Computed values

PET-OMAD-S (machine-learned potential) gives AgAl (P213) (remark: without LO-TO splitting) a highest zone-center phonon frequency of 286 cm⁻¹.
MACE-MPA-0 (machine-learned potential) predicts that cubic HfZr3N4 (Pm-3m) (remark: without LO-TO splitting) has a highest zone-center phonon frequency of 452 cm⁻¹.
PET-OMat-S (machine-learned potential) gives tetragonal AgCo2Ni (P4mm) (remark: without LO-TO splitting) a highest zone-center phonon frequency of 251 cm⁻¹.
PBE+D3 gives w-AlN (remark: without LO-TO splitting) a highest zone-center phonon frequency of 721 cm⁻¹. Experiment gives AlN (F-43m) a highest zone-centre phonon of 646 cm⁻¹ (film, infrared spectroscopic ellipsometry).
MACE-MPA-0 (machine-learned potential) gives tetragonal TaNb2VO10 (P-4) (remark: doubtful; without LO-TO splitting) a highest zone-center phonon frequency of 974 cm⁻¹.
r²SCAN predicts that cubic KTe2O6 (Fd-3m) (remark: without LO-TO splitting) has a highest zone-center phonon frequency of 600 cm⁻¹.
vdW-DF predicts that theta-TaN (P-6m2) (+2.4% uniaxial strain along [1-100]) (remark: without LO-TO splitting) has a highest zone-center phonon frequency of 505 cm⁻¹.
PBEsol gives SnSi5Ge6 (C2) (remark: without LO-TO splitting) a highest zone-center phonon frequency of 401 cm⁻¹.
PBE gives half-Heusler TaFeSb (remark: without LO-TO splitting) a highest zone-center phonon frequency of 269 cm⁻¹.
SevenNet-0 (machine-learned potential) predicts that In3Sn2 (Fmmm) (remark: doubtful: it relaxed to a cell whose proportions differ from the given one's by over 8%; without LO-TO splitting) has a highest zone-center phonon frequency of 67 cm⁻¹.
MACE-MPA-0 (machine-learned potential) gives LiH (Fm-3m) (remark: without LO-TO splitting) a highest zone-center phonon frequency of 666 cm⁻¹. Measurements on it find a highest zone-centre phonon of 590.4 cm⁻¹ (zone-centre TO phonon).
LDA predicts that CdI2-type PtSe2 (-2.25% biaxial strain in the (0001) plane) (remark: without LO-TO splitting) has a highest zone-center phonon frequency of 228 cm⁻¹.
rVV10 gives hexagonal GeSb4Te7 (P-3m1) (-2.4% biaxial strain in the (0001) plane, other dimensions held) (remark: without LO-TO splitting) a highest zone-center phonon frequency of 168 cm⁻¹.
PET-MAD-S 1.6 (machine-learned potential) gives rhombohedral In5PBiSb3 (R3m) (remark: without LO-TO splitting) a highest zone-center phonon frequency of 301 cm⁻¹.
PBE gives cubic BaHg (Pm-3m) (+2% biaxial strain in the (001) plane) (remark: without LO-TO splitting) a highest zone-center phonon frequency of 63 cm⁻¹.
PET-OMat-S (machine-learned potential) predicts that rhombohedral Ga7P2As5 (R3m) (remark: without LO-TO splitting) has a highest zone-center phonon frequency of 349 cm⁻¹.
PET-OMAD-S (machine-learned potential) predicts that hexagonal Ga2AuBi3 (P6/mmm) (remark: without LO-TO splitting) has a highest zone-center phonon frequency of 146 cm⁻¹.
PET-OMat-S (machine-learned potential) gives cubic Co3NiTi4 (Im-3m) (remark: without LO-TO splitting) a highest zone-center phonon frequency of 277 cm⁻¹.
MACE-MPA-0 (machine-learned potential) gives a 2D form of ZnO (remark: without LO-TO splitting) a highest zone-center phonon frequency of 370 cm⁻¹.
MACE-MPA-0 (machine-learned potential) predicts that Sc2ZnSiO6 (P-6m2) (remark: without LO-TO splitting) has a highest zone-center phonon frequency of 1008 cm⁻¹.
PBEsol gives LaAu2 (P6/mmm) (remark: without LO-TO splitting) a highest zone-center phonon frequency of 137 cm⁻¹.
MACE-MPA-0+D3(BJ) (machine-learned potential) predicts that tetragonal CaTiO3 (P4mm) (on the lattice of PbTiO3) (remark: without LO-TO splitting) has a highest zone-center phonon frequency of 723 cm⁻¹.
r²SCAN predicts that rock-salt VC (remark: without LO-TO splitting) has a highest zone-center phonon frequency of 542 cm⁻¹.
SevenNet-0 (machine-learned potential) predicts that a 2D form of MoSeTe (+2% biaxial strain in its plane) (remark: without LO-TO splitting) has a highest zone-center phonon frequency of 271 cm⁻¹.